First-principles data

| Formula | Symmetry | System | Functional | Remark | Result | experiment |
|---|---|---|---|---|---|---|
| monoclinic ordered Si0.5Ge0.5 | No. 8 | substitutional P impurity at the Ge site (P_Ge) (next to 3 Ge and 1 Si), 1 in every 18 substituted | PBE | - | calculated max. energy gap near EF 0.429 eV; calculated energy gap between occupied and unoccupied states 0.000 eV | Si0.5Ge0.5 (alloy, amorphous): optical gap = 1.43 eV (film, hydrogenated a-Si,Ge:H, about 50 at.% Ge, magnetron sputtered, Tauc plot) |
| ScAlO3 | R32 | Ga substituting for Al, 1 in 8 | r2SCAN | - | calculated max. energy gap near EF 4.861 eV; calculated energy gap between occupied and unoccupied states 4.861 eV | - |
| Ge3Si3N8 | Pm | - | HSE06 | - | calculated max. energy gap near EF 4.950 eV; calculated energy gap between occupied and unoccupied states 4.950 eV | - |
| CdZn3O4 | P3m1 | - | PBE+D3(BJ) | - | calculated max. energy gap near EF 0.264 eV; calculated energy gap between occupied and unoccupied states 0.264 eV | CdZn3O4 (alloy, P63mc): band gap = 2.46 eV (film, near-band-edge luminescence) |
| SnGeBr2I2 | P2/m | Sb substituting for Sn, 1 in 4 | vdW-DF-C09 | - | calculated max. energy gap near EF 1.556 eV; calculated energy gap between occupied and unoccupied states 0.000 eV | - |
| tetragonal InPS4 | No. 82 | neutral In on the P site (In_P), supercell size: 30 atoms | PBEsol | - | calculated max. energy gap near EF 1.795 eV; calculated energy gap between occupied and unoccupied states 0.000 eV | undoped InPS4 (I-4): band gap = 3.44 eV |
| monoclinic Li5SbO5 | No. 12 | neutral O vacancy defect (Vac_O) (site 2 of 3), supercell size: 33 atoms | PBE | - | calculated max. energy gap near EF 1.293 eV; calculated energy gap between occupied and unoccupied states 1.293 eV | - |
| trigonal MgCd2Zn3O6 | No. 156 | - | HSE06 | - | calculated max. energy gap near EF 1.740 eV; calculated energy gap between occupied and unoccupied states 1.740 eV | - |
| tetragonal Li4NF | No. 88 | - | mBJ | - | calculated max. energy gap near EF 4.150 eV; calculated energy gap between occupied and unoccupied states 4.150 eV | - |
| trigonal ordered Sc0.5Al0.5N | No. 156 | neutral N self-interstitial (N_i), supercell size: 36 atoms | B3LYP | doubtful | calculated max. energy gap near EF 2.137 eV | - |
| La2LuYO6 | Pm | neutral O vacancy (next to 1 La, 2 Lu and 1 Y), 30-atom cell | HSE06 | - | calculated max. energy gap near EF 3.931 eV; calculated energy gap between occupied and unoccupied states 1.295 eV | - |
| trigonal ordered Mg0.25Zn0.75S0.5Se0.5 | No. 156 | - | HSE06+D3(BJ) | - | calculated max. energy gap near EF 2.728 eV; calculated energy gap between occupied and unoccupied states 2.728 eV | - |